WC gives Sr2OTe (#129) a theoretical band-gap energy of 1.93 eV.
HSEsol gives Ba5Ta4O15 (#164) a theoretical band-gap energy of 4.44 eV. When Ba5Ta4O15 (P-3m1) is measured, the band gap is 4.5 eV (powder, diffuse reflectance).
vdW-DF2 predicts that Lu2Sc2InN5 (#160) has a heat of formation of -1.44 eV/atom.
DFT (PBEsol) gives Ta2Si3C5 (#156) (-2.25% [0001] uniaxial strain) (remark: without LO-TO splitting) a top zone-centre optical mode of 827 1/cm.
r²SCAN+rVV10 predicts that MgRuCuSn (#216) has a mean atomic volume of 15.4 Å³/atom.
rev-vdW-DF2 predicts that Heusler NbRu2Al ((001) biaxial strain, ε = +0.5%) (remark: without LO-TO splitting) has a top zone-centre optical mode of 300 1/cm.
DFT (PBEsol) gives Be2SrAs2 (P-3m1) (remark: doubtful) an electron band mass of 0.38 m_e.
GW (G0W0@r²SCAN) predicts that alpha-Si3N4 (strained +6.75% in shear between [0001] and [11-20]) has a theoretical band-gap energy of 6.35 eV. In the lab, unstrained Si3N4 (P31c) shows an optical gap of 5.6 eV (powder, diffuse reflectance edge).
DFT (PBEsol) predicts that MoPt2-type VNi2 ((010) biaxial strain, ε = -1.6%) has a theoretical band-gap energy of 0.00 eV.
DFT (PBEsol) predicts that In2S3 (#44) (+1% [100] uniaxial strain) has a mean atomic volume of 25.7 Å³/atom. Measurements on unstrained In2S3 (R-3c) find a volume of 21.83 Å³/atom (diffraction).
HSEsol gives LaPtSn (#187) ((11-20) biaxial strain, ε = -1.2%) a minimum optical phonon frequency ω_min at the Γ point (imaginary modes negative) of 86.22 1/cm.
hybrid DFT (HSE06) predicts that SrZnSb (#194) (remark: doubtful: it includes the strain energy of another functional's geometry) has a heat of formation of -0.63 eV/atom.
DFT (PBEsol) predicts that Sr5Al (R32) has a polarization-averaged intraband plasma energy of 1.914 eV, an unscreened plasma energy in the basal plane of 1.762 eV, a c-axis Drude plasma frequency of 2.187 eV, a mean ρ0 × λ over crystal directions of 26.53 10⁻¹⁶ Ω m², a resistivity–mean free path product in the basal plane of 34.15 10⁻¹⁶ Ω m² and a ρλ figure of merit for c-axis transport of 18.34 10⁻¹⁶ Ω m².
PET-MAD-S 1.6 (machine-learned potential) gives Cd4SSeTe2 (#111) a minimum optical phonon frequency ω_min at the Γ point (imaginary modes negative) of 36.13 1/cm, an isotropic average of the lattice thermal conductivity tensor at 300 K of 4.046 W/mK, an in-plane (⊥ c) lattice thermal conductivity at 300 K of 4.106 W/mK, a c-axis κ_lat at 300 K of 3.927 W/mK and a directionally averaged lattice thermal conductivity at 300 K without isotope scattering of 4.098 W/mK.
LAK predicts that GeSSe (Cc) has an electron band mass of 0.80 m_e.
DFT (PBEsol) predicts that V2MoO8 (Cmm2) (-1% uniaxial strain along [001]) has a minimum optical phonon frequency ω_min at the Γ point (imaginary modes negative) of -125.9 1/cm.